Calculated properties

1T-niobium diselenide, -1.2% strain applied along the [11-20] axis by r²SCAN+D3(BJ) → mean atomic volume 21.7 Å3/atom [experiment: unstrained NbSe2 (P-6m2): volume = 22.24 Å³/atom (diffraction)]
Mn₂CuIn (F-43m, cubic) by PBEsol → a-axis length 6.103 Å, mass density 8.423 g cm⁻³, mean NN distance 2.643 Å
Ge₂N₂O (Cmc2₁, orthorhombic), -1.5% strain applied along the [100] axis by PET-MAD-S 1.6 (machine-learned potential) → mean atomic volume 13.6 Å3/atom [experiment: unstrained Ge2N2O (Cmc21): volume = 13.68 Å³/atom (diffraction)]
TiTa₂Mo₅ (I4/mmm, tetragonal) by PBEsol → mean atomic volume 15.8 Å3/atom
MnFeCo₄Ga₂ (P4/mmm, tetragonal) by PBEsol → mean atomic volume 11.2 Å3/atom
BiAt₃ (R-3, rhombohedral) by PET-MAD-S 1.6+D3(BJ) (machine-learned potential) (remark: without LO-TO splitting) → top zone-centre optical mode 103 cm⁻¹
Sc₄Ag₂LiAl (R-3m, rhombohedral) by PBEsol → ΔH_f -0.23 eV per atom
Pb₂SiGe₂ (R3m, rhombohedral) by PBEsol → near-Fermi-level density of states (DOS, window half-width ≈ 0.2 eV) 0.286 states/eV per atom
CdBi₂O₆ (P-31m, trigonal), at 7.5 GPa by PBEsol → mean atomic volume 13.2 Å3/atom [experiment: CdBi2O6 (P321) at ambient pressure: volume = 13.93 Å³/atom (diffraction)]
SrCaZr₂O₆ (I-42m, tetragonal) by r²SCAN+rVV10 → hole effective mass (harmonic mean over directions) 1.061 m₀
RuMo₅Cu₂ (P-6m2, hexagonal) by PBEsol → ΔH_f 0.40 eV per atom
C2H2N2O (Pnma), at 4 GPa by G0W0+BSE → electron–hole binding energy of the lowest direct excitonic state 2.631 eV, lowest bright exciton energy 6.102 eV, real part of the complex refractive index at 589 nm with excitonic effects 1.692